DFT results

Crystal & Space group & System & Method & Remark & Result & measured \\
\hline
Ta$_3$S$_4$ & C2/m & +1% uniaxial strain along [100] & DFT-PBE & - & a 13.72 Å; lattice constant b 3.237 Å; c-axis lattice parameter 6.064 Å; ρ 9.054 g/cm^3; mean nearest-neighbour distance 2.485 Å; min. Ta–1NN distance 2.460 Å & - \\
HfVMn & Imma & -1% uniaxial strain along [001] & LAK & - & DOS within ~0.2 eV of E$_F$ 0.526 states/eV per atom & - \\
AlNi$_2$Cu$_2$ & R$\bar{3}$m & - & EAM (force field) & doubtful: it relaxed to a cell whose proportions differ from the given one's by over 8% & B$_0$ 92 GPa & - \\
HfWO$_5$ & I4mm & - & r2SCAN+D3(BJ) & - & V/N 19 Å^3/atom & - \\
MgZnSSe & P3m1 & -1.2% biaxial strain in the (0001) plane & MACE-MPA-0 (machine-learned potential) & - & V/N 23 Å^3/atom & - \\
Co$_5$Ni$_3$Si$_2$Ge$_2$ & Pmm2 & - & DFT-PBE & - & total magnetic moment per atom 0.1 Bohr magnetons per atom & - \\
MnPd & Pm$\bar{3}$m & - & SevenNet-l3i5 (machine-learned potential) & - & V/N 15 Å^3/atom & volume = 15.63 Å³/atom (diffraction) \\
NbWGeSi3 & Amm2 & +2.4% biaxial strain in the (100) plane & DFT-PBEsol & - & a 4.577 Å; lattice constant b 4.714 Å; c-axis lattice parameter 8.268 Å; ρ 8.073 g/cm^3; mean nearest-neighbour distance 2.658 Å; min. Nb–1NN distance 2.652 Å & - \\
RbCaI$_3$ & Pnma & - & DFT-PBEsol & - & electron band mass 0.73 m_0 & - \\
NiAs-type ZrTe & P63/mmc & - & DFT-PBEsol & doubtful & Fermi velocity averaged over the Fermi surface 3.499 10⁵ m/s & - \\
HfCrFe$_2$ & P4/mmm & -2.4% uniaxial strain along [001] & DFT-PBEsol & without LO-TO splitting & highest-frequency Γ mode without LO–TO splitting 286 cm-1 & - \\
InBiO$_4$ & Cmcm & - & DFT-PBE & doubtful: it includes the strain energy of another functional's geometry & ΔE$_f$ -0.9 eV/atom & - \\
HfTiO$_4$ & P4/mmm & - & GW (G₀W₀@LDA) & - & calculated band gap E$_g$ 2.8 eV & HfTiO4 (orthorhombic, Pbcn): optical gap = 3.42 eV (film, as deposited, indirect allowed transition, XPS Hf:Ti 0.48:0.52, optical absorption) \\
Na$_2$CuF$_4$ & P2$_1$/c & +1.5% biaxial strain in the (100) plane & PBE+D3 & - & maximum site-projected spin moment 0.760 μ_B & - \\
BiAs$_3$Se$_3$Te$_3$ & - & 2D slab & DFT-r2SCAN & - & ΔE$_f$ -0.1 eV/atom & - \\
Ba2YInSe5 & Cmc21 & +4.5% biaxial strain in the (001) plane, other dimensions held & DFT-r2SCAN & - & mean nearest-neighbour distance 2.849 Å; min. Se–1NN distance 2.544 Å; longest Se bond length in the first coordination shell 3.027 Å & - \\
CrNiTe$_2$ & P$\bar{3}$m1 & +3% uniaxial strain along [11-20] & DFT-PBEsol & - & a 3.955 Å; c-axis lattice parameter 5.543 Å; ρ 7.951 g/cm^3; mean nearest-neighbour distance 2.649 Å; min. Cr–1NN distance 2.699 Å; longest Cr bond length in the first coordination shell 2.772 Å & - \\
Hf$_2$S$_3$Se & - & 2D slab & DFT-r2SCAN & - & electron affinity 5.1 eV & - \\
AgLiNb$_2$O$_6$ & R3 & - & PBEsol0 & - & calculated band gap E$_g$ 4.2 eV & - \\
CdHgS2 & P3m1 & +2% uniaxial strain along [11-20] & Stillinger-Weber (force field) & - & strain energy per atom 2.624 meV per atom; uniaxial stress (tension positive) 1.683 GPa & - \\
Ga$_2$TeSe & P$\bar{3}$m1 & +0.75% uniaxial strain along [1-100] & PBE+D3(BJ) & - & calculated band gap E$_g$ 0.4 eV & GaTe0.5Se0.5 (alloy, monoclinic, C2/m): band gap = 1.8 eV (nanostructure, photoluminescence) \\
BaCd$_2$Sb$_2$ & Cmc2$_1$ & - & DFT-PBEsol & - & calculated band gap E$_g$ 0.0 eV & - \\
NbMoSe$_4$ & Cm & -0.75% uniaxial strain along [100] & r2SCAN+D3(BJ) & - & DOS within ~0.2 eV of E$_F$ 0.542 states/eV per atom; strain energy per atom 0.276 meV per atom; uniaxial stress (tension positive) -0.402 GPa & - \\
Ga$_3$AlN$_3$P & P3m1 & +2.25% shear strain between [0001] and [1-100] & DFT-PBE & - & DOS within ~0.2 eV of E$_F$ 0.058 states/eV per atom & - \\
HfSi7C8 & P3m1 & - & DFT-PBEsol & - & ΔE$_f$ -0.2 eV/atom & - \\
Ta2WCo9 & R3m & +1.5% uniaxial strain along [11-20] & r2SCAN+rVV10 & - & calculated band gap E$_g$ 0.0 eV & - \\
K5LiSe3 & P-62m & at 1 GPa & DFT-PBE & - & relative volume change -6.912 % & - \\
NaP & P4/mmm & - & DFT-PBE & - & V/N 18 Å^3/atom & NaP (P212121): volume = 21.60 Å³/atom (diffraction) \\
Ge$_3$Si$_3$N$_8$ & Cc & - & PET-OMAD-S (machine-learned potential) & - & ΔE$_f$ -0.7 eV/atom & - \\
Au$_3$InSn$_4$ & P$\bar{3}$m1 & - & DFT-PBEsol & - & ΔE$_f$ -0.1 eV/atom & - \\
Sc$_2$Co$_{21}$B$_6$ & Fm$\bar{3}$m & - & DFT-PBE & - & ΔE$_f$ -0.3 eV/atom & - \\
ZrTiN$_2$ & P4/mmm & - & RPBE & doubtful: it includes the strain energy of another functional's geometry & energy difference ΔE with respect to the P2/m phase 18.49 meV per atom & - \\